Calculated properties

When BaMn3O6 [C2/m] is calculated with a learned potential, on slabs that it relaxed and DFT didn't, the area-weighted surface energy of the Wulff shape (MLIP-relaxed slabs, no DFT relaxation) is 0.932 J/m², the area fraction of the dominant facet family in the Wulff shape (MLIP-relaxed slabs, no DFT relaxation) is 16 %, the equilibrium crystal shape (ECS) flatness (slabs relaxed by ML potential, not DFT) is 1.12, the equilibrium crystal shape (ECS) elongation from MLFF-relaxed slabs without DFT relaxation is 1.15 and the equilibrium morphology sphericity (slabs optimised by ML potential, not by DFT) is 0.92.
We ran HSE06 on K2AuBi [Cmcm] and found that its calculated direct band gap is 1.58 eV and its calculated band gap with SOC is 1.28 eV.
We ran r2SCAN on ZrNbSb [Pnma] and found that its atomic volume is 21.0 Å^3/atom.
When the (012) surface of Th2PdSi3 [Fmmm] is calculated with r2SCAN+rVV10, the specific surface energy is 1.54 J/m².
When a neutral Cu vacancy in Cu2HgSnTeSe3 [Cm] is calculated with r2SCAN+rVV10, the total magnetic moment change ΔM upon vacancy formation is 0.00 μB.
When the (105) surface of Li2TaO3 [Immm] is calculated with r2SCAN+rVV10, the specific surface energy is 1.21 J/m².
When Sc2AuZn [P4/mmm] is calculated with r2SCAN, the atomic volume is 18.9 Å^3/atom.
We ran r2SCAN on a neutral N vacancy defect in MgZr5N6 [C2/m] (N-rich conditions) and found that its E_form is 3.93 eV.
When Cu4ZrTe4 [I-42m] is calculated with the study of doping limits (r2SCAN+rVV10, against HSE06's band edges), the n-type Fermi-level limit below EC is 0.951 eV and the lowest Fermi level attainable by p-type doping, referenced to the VBM is 0.10 eV.
We ran r2SCAN+rVV10 on KIn2Ga2 [I4/mmm] and found that its shear modulus μ is 28 GPa and its Young's modulus E is 68 GPa.
We ran r2SCAN on MgRh2Ir [Imm2] and found that its formation enthalpy is -0.27 eV atom⁻¹.
We ran LDA on the (100) surface of rock salt lanthanum antimonide [Fm-3m] and found that its specific surface energy is 0.64 J/m².
When strontianite (strontium carbonate) [Pnma] is calculated with an estimate of Ce³⁺'s light (PBEsol ΔSCF and a learned potential's force constants), the estimated Ce³⁺ Stokes shift is 0.31 eV and the estimated FWHM of each of the two Ce³⁺ emission bands at room temperature is 227 meV.
When the (110) surface of Cr2MnFeAl2 [P4mm] is calculated with r2SCAN, the specific surface energy is 1.84 J/m².
We ran r2SCAN on In4AsP3 [Amm2] and found that its optical dielectric constant calculated with r2SCAN is 10.26.
When the (30-31) surface of WC-type molybdenum phosphide is calculated with r2SCAN+rVV10, the specific surface energy is 2.60 J/m².
We ran r2SCAN on the (100) surface of Ni8ZnSi2 [Immm] (spin-paired calculation) and found that its WF is 4.82 eV.
We ran an optimally tuned hybrid with spin-orbit coupling on Sr3Si2As4 [C2/c] and found that its calculated band-gap energy is 1.70 eV.
We ran r2SCAN on TiMn6Ge6 [P6/mmm] and found that its atomic volume is 13.9 Å^3/atom.
We ran HSE06 on NaBrO2 [P21/c] and found that its calculated direct band gap is 3.68 eV and its calculated band gap with SOC is 3.67 eV.
We ran HSE06 on Rb2AgNbS4 [Fddd] and found that its calculated band-gap energy is 3.13 eV.
We ran r2SCAN on Ag16Ta15TcO48 [P1] and found that its atomic volume is 12.1 Å^3/atom.
When Ba3CrO6 [Cmc2_1] (carriers: electrons) is calculated with HSE06 with spin-orbit coupling where it matters, at 300 K, the conduction-band DOS effective mass from HSE06 is 13.26 m0.
When the (001) surface of Ba2CrO4 [P21/c] is calculated with r2SCAN, the ionisation energy is 1.89 eV.